Simulation summary

According to r²SCAN+U, rhombohedral Zn2FeAl3O8 (R-3m) has a formation energy of -2.65 eV/atom.
According to r²SCAN+rVV10, CsRuBrF5 (P21/m) has a formation energy of -2.13 eV/atom.
At the r²SCAN+rVV10 level, orthorhombic Sr2LaInS4 (Cmmm) shows a formation energy of -2.05 eV/atom.
At the PBE level, orthorhombic MgGa2SiN4 (Pmn21) shows a formation energy of -0.79 eV/atom.
At the PBEsol level, monoclinic SrHf2TaN5 (Cm) shows a formation energy of -1.42 eV/atom.
At the r2SCAN level, InNbO4 (Pnc2) shows a formation energy of -2.49 eV/atom.
At the r²SCAN+U+rVV10 level, Mn2Pt3O8 (C2/m) shows a formation energy of -1.11 eV/atom.
According to r2SCAN, monoclinic HfV2S4 (P2/m) has a formation energy of -1.53 eV/atom.
According to rev-vdW-DF2, orthorhombic SbNS2Cl6 (Immm) has a formation energy of -0.47 eV/atom.
At the r2SCAN level, tetragonal Li2CaAu4 (I4/mmm) shows a formation energy of -0.63 eV/atom.
At the r2SCAN level, tetragonal ScNi2Ge3 (I4/mmm) shows a formation energy of -0.49 eV/atom.
According to r²SCAN+rVV10, V2F5 (C2/c) has a formation energy of -3.20 eV/atom.
At the r2SCAN level, rhombohedral Ca2Ag9Al8 (R-3m) shows a formation energy of -0.17 eV/atom.
According to r2SCAN, tetragonal MnNi2Ir (P4/mmm) has a formation energy of -0.17 eV/atom.
According to r2SCAN, rhombohedral CuMn2O4 (R-3m) has a formation energy of -1.70 eV/atom.
At the r²SCAN+U level, cubic K2MnO4 (Fd-3m) shows a formation energy of -1.56 eV/atom. As measured, K2MnO4 (orthorhombic, Pnma) has a formation enthalpy of -1180 kJ/mol.
According to r2SCAN, orthorhombic GdCoO3 has a formation energy of -2.55 eV/atom.
According to r²SCANh, tetragonal CaCdO2 (I41/amd) has a formation energy of -2.25 eV/atom.
At the r²SCAN+rVV10 level, PoTe (Fm-3m) shows a formation energy of 0.02 eV/atom.
At the PBEsol level, Cu3NiS4 (I-42m) shows a formation energy of -0.27 eV/atom.
According to r2SCAN, orthorhombic Rh2O3 (Cmc21) (treated as non-magnetic) has a formation energy of -0.71 eV/atom. When Rh2O3 (phase not stated) is measured, the formation enthalpy is -91.5 kcal/mol (298 K).
According to r2SCAN, orthorhombic YbPO4 (Cmcm) has a formation energy of -3.00 eV/atom. In the lab, YbPO4 (I41/amd) shows a formation enthalpy of -1937 kJ/mol (powder, 298 K, oxide-melt drop solution calorimetry).
At the r²SCAN+rVV10 level, rhombohedral Rb2AgFeCl6 (R-3m) shows a formation energy of -1.57 eV/atom.
At the r2SCAN level, trigonal Sc2Al4O9 (P-3c1) shows a formation energy of -3.42 eV/atom.